Calculated properties

Li4Ni9Si3 [R32, rhombohedral] by r2SCAN meta-GGA → volume 10.7 Å³ per atom
RbOs2O6 [Fd-3m, cubic] by r2SCAN+rVV10 → volume 14.2 Å³ per atom; vs experiment: volume = 14.37 Å³/atom (300 K, diffraction)